First-principles data

According to r2SCAN, a Zn atom (bonded to 4 O at 1.84 to 2.05 Å) in a-Ga-Zn-O (cation ratio Ga:Zn = 2:1) (melt-quench model no. 2, without defects) (remark: such values missed their lab check; a learned potential made the glass) has a C_Q (e²qQ/h) of ⁶⁷Zn of 31.2 MHz and an asymmetry parameter of the nuclear quadrupole interaction of 0.33.

According to HISS, nitrogen substituting for oxygen near the interface of amorphous SiO2 on amorphous InGaZnO4, model 2 (1.5 Å from interface 1 on the amorphous InGaZnO4 side) (remark: one site in one model; the same calculation in HSE06 missed its lab check) has a thermodynamic charge-state transition energy (+1/0) measured from the valence band top of amorphous InGaZnO4 of 2.47 eV.

At the rev-vdW-DF2 level, the Al(C2H5)I* fragmentation step giving AlI* + C2H5* on a θ-CuAl2(001) slab terminated by Al (remark: this method puts whole depositions too far uphill) shows a ΔE of reaction with adsorbates at infinite separation of 0.17 eV.

At the ωB97M-V//ωB97X-D3(BJ) level, gaseous AlMe2(OSiMe3) (name: dimethyl(trimethylsiloxo)aluminium) (remark: the ion is at best metastable) shows an Al(3p) character of the attached electron's orbital at the anion's equilibrium geometry of 47 %, an Al(3s) character of the attached electron's orbital at the anion's equilibrium geometry of 18 %, a H(1s) character of the attached electron's orbital at the anion's equilibrium geometry of 6 %, a C(2p) character of the attached electron's orbital at the anion's equilibrium geometry of 5 %, a C(2s) character of the attached electron's orbital at the anion's equilibrium geometry of 4 % and a contribution from outside the free atoms' occupied shells to the extra electron's orbital in the optimised anion of 15 %.

At the rev-vdW-DF2 level, the band of the rock of CH3 bonded to N (mixed with the antisymmetric deformation of CH3 bonded to N; the highest in wavenumber of 3 such; 3 modes per cell) at the reacting site after the step O-H* + Hf(NMe2)4 → O-Hf(NMe2)3* + HNMe2 on Ge(100)-(2×1), with one OH and one H on each dimer, and every OH on the same side of the row (1.3 nm² cell) (remark: not checked against measurements; the product may have lower forms) shows a surface-normal component of the infrared intensity per cell of 13 km/mol.

According to ωB97M-V without VV10//ωB97X-D3(BJ), gaseous SnMe3(SiH3) (name: trimethyl(silyl)tin) (remark: not checked against measurements) has an orientationally averaged static electronic polarizability of 16.8 Å3.

According to r²SCAN+rVV10 on r²SCAN geometries, an extra Cu atom in amorphous Si2N2O (charge +1, mean over cells) (remark: not checked against measurements; a learned potential made the glass; the guest binds to a flaw of the glass in some cells) has a barrier to diffuse 10 Å from its lowest-energy site of 1.85 eV.

According to ωB97M(2)//PBE0-D3(BJ), the gas-phase reaction GeCl4(C2H4) → GeCl4 + C2H4 (remark: not checked against measurements; a ligand is only loosely held) has a BDE_298 of 4.2 kJ/mol.

At the RPBE ΔSCF on r²SCAN+rVV10 geometries level, a surface Ru atom (bonded to 6 Al and 4 Ru, and to W of the adsorbate; 0.1 Å above the adsorbate-free surface's top heavy atom) beside reacted WF6 (split into F4W (on Al and Ru) and 2 × F (on Al and Ru)) on clean RuAl(110) slab (adsorption density 1.00 nm⁻²) (remark: its lab check passed, but had no case like this; its calibration, in a metal, may not carry over; other products may be lower) shows a binding energy of the Ru 3d5/2 photoemission line (zero at the Fermi level, calibrated using one measured line) of 279.46 eV.

According to rev-vdW-DF2 with spin-orbit coupling, a parallel-stacked WS2-on-MoS2 heterobilayer in the AbA BcB configuration (sites lettered from the bottom, anions in capitals, strained to a common lattice, doped by two symmetric gates, carriers at 300 K, atoms held fixed, steps are vacuum above minus below, each extrapolated to the plane midway between the outermost atoms) (remark: the same calculation in r2SCAN+rVV10 missed its lab check) has a step in electrostatic potential with 3×10¹³ free holes per cm² of 34.5 mV, a step in electrostatic potential with 1×10¹³ free holes per cm² of -4.2 mV, a step in electrostatic potential with 0.3×10¹³ free holes per cm² of -19.6 mV, a Δφ at zero carrier concentration of -26.6 mV, a ΔV at ne = 0.3×10¹³ cm⁻² of -4.9 mV and a ΔV at ne = 1×10¹³ cm⁻² of 36.3 mV.

When IrF3 (R-3c) is measured, the formation enthalpy is -1013 kJ/mol for Ir2F6 (0 K). At the optB88-vdW//rev-vdW-DF2 level, IrF3 (R-3c) (remark: not checked against measurements) shows a formation energy from the elements of -1.45 eV/atom.

At the LAK on r²SCAN geometries level, an O atom (bonded to 4 In; 2.76 Å from the defect) at an O vacancy holding two H (charge 0; as two H on metals; the missing O was bonded to 4 In; nearest metals In at 2.2 Å, In at 2.2 Å, In at 2.2 Å, In at 2.3 Å and In at 3.7 Å) in amorphous In-Ga-Zn oxide (In:Ga:Zn = 4:1:1) (remark: such values missed their lab check; a learned potential made the glass; includes a lasting rearrangement of the glass) shows a NQCC C_Q for ¹⁷O of -2.67 MHz.

At the BEEF-vdW on rescaled rev-vdW-DF2 geometries level, subsurface interstitial B under the Co/Si-terminated CoSi(100) surface (1.3 B atoms/nm², most stable site up to 2.15 Å deep) (remark: the same calculation in rev-vdW-DF2 missed its lab check on pure metals; the clean slab may be magnetic; a host atom moved far off its site; metastable, as a structure with a displaced host atom lies lower) shows a formation energy of absorbed B from gas-phase BH3 with 3/2 H2(g) as by-product (negative means exothermic) of 0.58 eV.

At the r²SCAN with semicore states level, a Zn atom (bonded to 4 O at 1.90 to 2.03 Å) in amorphous In-Ga-Zn oxide (In:Ga:Zn = 1:3:6) (defect-free, quenched sample 1) (remark: such values missed their lab check; a learned potential made the glass) shows a C_Q (e²qQ/h) of ⁶⁷Zn of -12.9 MHz.

According to HSE06, interstitial He (He_i) diffusion in HfZrO4 (Pc) (an ordered alloy, path: the lowest for long-range travel within one plane, charge 0) (remark: a rival form or path lies close; not checked against measurements) has a volume of migration, defined as +∂Em/∂p of -1.7 Å3, a dE_m/dε for in-plane biaxial strain, (001) plane (ε > 0 in tension) of 118 meV/% and a strain coefficient of the migration energy under uniaxial tension along [100] of 0 meV/%.

According to r²SCAN with HSE06 band edges, a Ge atom occupying a Zn lattice site in zinc-blende ZnSe (F-43m) (remark: a further charge may be stable) has a maximum stable charge state of 2 e and a lowest stable charge state q of 0.00 e.

At the transition-state theory on ωB97M-V//PBE0-D3(BJ) level, the gas-phase reaction Mo(NEt2)6 → Mo(NHEt)(NEt2)5 + C2H4 (remark: not checked against measurements; the program warned about an electronic state; a species has a lower, rearranged form) shows a log10 of the high-pressure-limit rate constant in s⁻¹ at 200 °C of -16.3, a log10 of the high-pressure-limit rate constant in s⁻¹ at 300 °C of -11.0 and a log10 of the high-pressure-limit rate constant in s⁻¹ at 400 °C of -7.3.

At the ωB97M-V//ωB97X-D3(BJ) level, the gas-phase dissociative ionization e⁻ + HfCpH3 → HfH3 + Cp⁺ + 2 e⁻ (remark: not checked against measurements) shows a thermochemical onset at 0 K of 13.31 eV.

At the HSE06 on r²SCAN geometries level, an O atom (bonded to 2 Ga and 1 Zn at 1.84 to 2.00 Å) in a-Ga-Zn-O (cation ratio Ga:Zn = 1:1) (melt-quench model no. 1, without defects) (remark: such values missed their lab check; a learned potential made the glass) shows a NQCC C_Q for ¹⁷O of 5.92 MHz.

At the r2SCAN level, an In atom (bonded to 6 O at 2.11 to 2.32 Å) (the higher in coupling of 2 such) in low-density a-InGaZnO4 (ρ = 5.53 g/cm³) (melt-quench model no. 5, without defects) (remark: such values missed their lab check, which had only other elements; a learned potential made the glass; the sign means little, as η is near 1) shows a ¹¹⁵In C_Q of 139 MHz and an asymmetry parameter of the nuclear quadrupole interaction of 0.98.

According to scalar-relativistic MP2, the Al + Cl system (two neutral atoms in free space) (lowest-energy state found, classical scattering from the repulsive branch, as a function of c.m. collision energy) (remark: not checked against measurements) has a transport cross-section σtr at E = 100 eV of 3.03 Å², a transport cross-section σtr at E = 300 eV of 1.58 Å², a transport cross-section σtr at E = 1000 eV of 0.717 Å² and a transport cross-section σtr at E = 3000 eV of 0.293 Å².

At the ωB97M-V/C-PCM//B3LYP-D4 level, the aqueous cleavage of the Si-N bond of Si(OPO(OH)2)(OH)2-NHSiH3 (a cluster model of nitride in phosphoric acid) by HF with H3O⁺ (extra explicit H2O: 3, etchant: 1 mol/L, preassociated, mechanism: associative) (remark: this method missed its lab check; the change with temperature is unreliable; ωB97M-V's Si-N barriers are far below those from measured etch rates) shows a decadic logarithm of the Eyring–Polanyi rate per bond in s⁻¹ at 80 °C with the pre-formed etchant complex at 1 mol dm⁻³ of 10.3.

According to r²SCAN+rVV10, wurtzite Al0.67Sc0.33N with Mg on 12.5% of the cation sites and compensating vacancies on 4.17% of the N sites (stress-free, one quasi-random Al26Sc16Mg6N46 cell) has a density ρ of 3.251 g/cm³, an effective IR-active phonon frequency for E ⊥ c of 573 cm⁻¹ and an effective polar phonon frequency along the c axis of 435 cm⁻¹.

According to HSE06, interstitial H in amorphous Ga2O3 (180-atom sample no. 4, Fermi level at the conduction band minimum, against ½H2) (remark: a learned potential made the glass; the activation energy is too high, to judge by measurements) has a sum of the lowest formation energy and the long-range migration barrier, charge +1 of 1.24 eV.

According to r²SCAN+rVV10, TiO2:La (rutile, 2 La_Ti + 1 V_O in 8 f.u.) ((001) epilayer, -2% biaxial strain, most stable atomic arrangement identified, sp. gr. P1) (remark: not checked against measurements; the rutile cell is partly reconstructed) has an energy cost of straining the stress-free cell of 16.5 meV per formula unit and an avg. in-plane stress (tensile +, compressive −) of -3.6 GPa.

At the ωB97M-V//ωB97X-D3(BJ) level, the gas-phase dissociative electron attachment e⁻ + Ta(O)Me → TaMe + O⁻ (remark: not checked against measurements; spin-contaminated) shows a thermochemical onset at 0 K of 6.34 eV.

According to rev-vdW-DF2, the band of the symmetric Ru-N stretch of NH2 bonded to two Ru (mixed with the skeletal bend at Ru bonded to N and 9 Ru; one mode per cell) at the reacting site after the step NH3 → NH2* + H* (NH3 dissociates at a bond to H) on bare Ru(0001) (1.0 nm² cell) (remark: not checked against measurements; the product may have lower forms) has a surface-normal component of the infrared intensity per cell of 0.4 km/mol.

At the HSE06 (partly with r²SCAN force constants) + T-matrix and Boltzmann transport level, interstitial Mg in zinc-blende GeSi (F-43m) (ordered model, charge +2, no free-carrier scattering, 1e20 defects/cm³) (remark: the same calculation in r2SCAN missed its lab check on dopants that give free carriers; the real, disordered material conducts heat much less well) shows a κL reduction at 300 K of 33 % and an extra thermal resistivity at T = 300 K of 3.8 m K/kW.

At the PBEsol level, pseudomorphic Ru on Au(110) (remark: the same calculation in r2SCAN+rVV10 missed its lab check on wetting; two layers have merged into one denser, buckled layer) shows an incremental formation energy per atom of layer 3 vs. unstrained bulk metal of 0.23 eV.

At the PBEsol level, a single Ru adatom on monolayer h-BN (remark: the same calculation in r2SCAN+rVV10 missed its lab check on metal adatoms) shows an adsorption energy relative to the free atom (negative = bound) of -1.618 eV.

At the B2GP-PLYP-D3(BJ)//ωB97X-D3(BJ) level, the reaction LaCl3(OH2)(g) + e⁻ → LaCl3⁻(g) + H2O⁺(g) + e⁻ (remark: not checked against measurements) shows a thermochemical onset at 0 K of 12.05 eV.

According to r²SCAN-D4//PBE0-D3(BJ), the gas-phase reaction InH2F → InH + HF (remark: not checked against measurements) has a reaction enthalpy at 298 K of 95.8 kJ/mol.